DFT results

Calculations on a (102)-oriented BiMgBaH surface in P4/nmm with r²SCAN yield an IP of 3.70 eV.

Calculations on AlGa₃N₄ in Cm with an optimally tuned hybrid (PBE-based, with a spin-orbit correction) yield a theoretical difference between the minimum direct gap and the fundamental gap with the optimally tuned hybrid functional of 0.00 eV.

With r²SCAN, we obtain for Rh₂CaO₄ in Fd3̄m a net spin moment of 0.00 μB/atom.

With r²SCAN, we obtain for a (011̄8)-oriented AlInLi₂ surface in R3̄m a γ_surf of 0.69 J/m^2.

With PBEsol, we obtain for a (101̄2)-oriented TaCrN₂ surface in P6₃/mmc a γ_surf of 2.64 J/m^2.

With r²SCAN+rVV10, we obtain for TaSnTe₂ in P6̄m2 a G-modulus of 19 GPa and a modulus of elasticity of 51 GPa.

Calculations on Mg4P6N12Te in R3m with r²SCAN yield an enthalpy of formation of -0.92 eV atom⁻¹.

Calculations on the (110) surface of AgAlTe2 in I-42d with r²SCAN+rVV10 yield an IP of 5.63 eV.

With r²SCAN, we obtain for MgSc₂B₄N in R3̄m (spin-orbit: if heavy) an electrical resistivity of a square nanowire 8 nm wide at 300 K (r2SCAN, with any SOC correction) of 33.1 μΩ·cm.

Calculations on CaGeN₂ in Pca2₁ with r²SCAN yield a bulk modulus B0 of 132 GPa.

With r²SCAN, we obtain for Ge₄WO₁₁ in P1̄ a G-modulus of 126 GPa and a modulus of elasticity of 314 GPa.

With Boltzmann equation in PET-MAD, on a structure that the potential relaxed and DFT didn't, we obtain for PtPdAg₂S₄ in C2/m (temperature: 300) a fractional contribution of the wave-like channel to κph at T = 300 K from the BTE using a machine-learning potential (MLP) of 1.71 %, a Γ_4ph/Γ_total of heat-carrying modes (300 K, BTE, ML potential) of 18.9 %, a mean free path above which phonons carry half of the heat at 300 K (Boltzmann transport, machine-learned potential) of 27.4 nm, a MLIP lattice thermal conductivity in the a direction at 300 K from the phonon BTE of 7.73 W/m·K, a lattice thermal conductivity κb at 300 K from BTE calculations with an ML potential of 9.73 W/m·K and a κL,c(300 K) from MLIP + phonon BTE of 4.59 W/m·K.

Calculations on Cs2Rb3NaTa2O8 in R3 with PBE0 yield a net spin moment of 0.00 μB/atom.

Calculations on TiOTe in P2₁3 with r²SCAN+U (remark: without LO-TO splitting) yield a top zone-centre optical mode of 370 cm⁻¹.

With r²SCAN, we obtain for skutterudite NiSb₃ an average volume per atom of 24.2 Å^3/atom.

Calculations on a (112̄0)-oriented rhombohedral perovskite CoLaO₃ surface (spin polarization neglected) with r²SCAN yield an IP of 5.16 eV.

With r²SCAN, we obtain for BeAu₂ in I4/mmm an average volume per atom of 14.3 Å^3/atom.

Calculations on a (110)-oriented CuPrCsTe₃ surface in Cmcm with r²SCAN+rVV10 yield a γ_surf of 0.41 J/m^2.

With HSE06, on the structure from r²SCAN, of the electrons alone, at long wavelengths, we obtain for GdB₃O₆ in Cc a refractive index of 1.558 and a Δn of 0.074.

With PBEsol, we obtain for Y₄CON₂ in R3̄m a bulk modulus B0 of 143 GPa.

With r²SCAN+rVV10, we obtain for HfGeS3 in R3c an average volume per atom of 21.7 Å^3/atom.

With r²SCAN, we obtain for a (101̄2)-oriented Cu₂SrBaAs₂ surface in P3̄m1 a γ_surf of 0.73 J/m^2.

With GW (G₀W₀@r²SCAN), we obtain for Al₃SiCN₃ in Pmn2₁ a theoretical Eg of 5.45 eV.

With HSE06, we obtain for Be₁₅ZnO₁₆ in P4̄m2 a theoretical direct band gap of 5.54 eV.

With r²SCAN, from the optical spectrum, we obtain for Ca8Mg2NiPt in P422 a plasma frequency of the conduction electrons of 3.82 eV.

Calculations on Mn₃Si in I4/mmm with r²SCAN yield an enthalpy of formation of -0.28 eV atom⁻¹. In the lab, Mn3Si (Fm-3m) shows a formation enthalpy of -103 kJ/mol (298 K).

With r²SCAN, we obtain for Gd3Y5O12 in P1 a G-modulus of 63 GPa and a modulus of elasticity of 165 GPa.

Calculations on Cs2Rb3KTa2O8 in R3 with PBE0 yield a theoretical direct band gap of 5.67 eV, a ρ_calc of 4.49 g/cc and an energy relative to the most stable decomposition products of 23 meV per atom.

With HSE06, we obtain for TlAlGe2O6 in I41/a a theoretical direct band gap of 5.78 eV.

Calculations on GaPt in P6/mmm with r²SCAN yield an average volume per atom of 17.6 Å^3/atom.

With vdW-DF3-opt2, we obtain for 3R-TaS2 in R3m an average volume per atom of 19.2 Å^3/atom. In the lab, TaS2 (Fmm2) shows a volume of 35.06 Å³/atom (diffraction).

Calculations on InHgAgSe₃ in C222₁ with r²SCAN+rVV10 yield an average volume per atom of 27.4 Å^3/atom.